First-principles data

triclinic BaSb2F12 (P-1, #2), for T = 300 K by r2SCAN+rVV10 -> lattice thermal conductivity (kL) 1.1 W m-1 K-1, κ_lat without phonon-isotope scattering 1.1 W m-1 K-1, lattice thermal conductivity at a grain size of 100 nm 0.97 W m-1 K-1, thermal diffusivity due to phonons 0.44 mm²/s, heat capacity at constant volume (Cv) 2.44 MJ/(m³ K), mode-heat-capacity-weighted average anharmonic linewidth as a percentage of frequency 3.7
Sr2Mn2SnO8 (C2/m), at 600 K by r2SCAN+U -> cubic anharmonic force as a percentage of the harmonic force at classical thermal displacements 20, percent 4-phonon contribution to τ⁻¹ of heat-carrying phonons 5, wave-like tunneling share of κL in percent 8
trigonal ScBiTeO6 (P-31c, #163), positive charge carriers (holes) by HSE06+SOC -> peak relaxation-time-normalized power factor at 300 K with S at least 100 μV K⁻¹ in absolute value 3.1 ×10¹⁰ W/(m K² s), peak relaxation-time-normalized power factor at 600 K with S at least 100 μV K⁻¹ in absolute value 24 ×10¹⁰ W/(m K² s)
monoclinic Al2Ge2O7 (C2/c, #15) by r2SCAN meta-GGA -> Raman shift Δν̃ of the most intense peak 399 cm-1, area % of the strongest Raman peak 17, Raman efficiency (strongest line) 38 ×10⁻⁹ per cm per sr, differential Raman cross section per unit volume summed over all lines 220 ×10⁻⁹ per cm per sr, average high-frequency dielectric constant ε∞ 2.96
hexagonal PdSrP (P6_3/mmc, #194) by r2SCAN meta-GGA -> resistivity ρa at T = 300 K 18 uOhm cm, c-axis resistivity at 300 K 710 uOhm cm
monoclinic ordered Hg0.5Zn0.5Te (Cm, #8) by r2SCAN+rVV10 and r2SCAN -> C11 81.3 GPa, C12 28.0 GPa, C13 33.9 GPa, C22 75.0 GPa, C23 38.0 GPa, C33 72.5 GPa
tetragonal Sc4SbTe3 (I4/mmm, #139) by r2SCAN meta-GGA -> resistivity ρa at T = 300 K 32 uOhm cm, c-axis resistivity at 300 K 70 uOhm cm
SrRuO3 (P21/m) by r2SCAN meta-GGA -> maximum phonon frequency 826 cm-1, frequency of the highest longitudinal optical (LO) mode at the Γ point 826 cm-1, average phonon wavenumber 335 cm-1, TD derived from the average phonon frequency 643 K, width of the widest forbidden frequency range between phonon bands 143 cm-1, ZPE 62.4 meV atom⁻¹ [lab value: SrRuO3 (orthorhombic distorted perovskite, Pnma): Debye temperature 368 K (ceramic, calorimetric, thermal relaxation calorimetry)]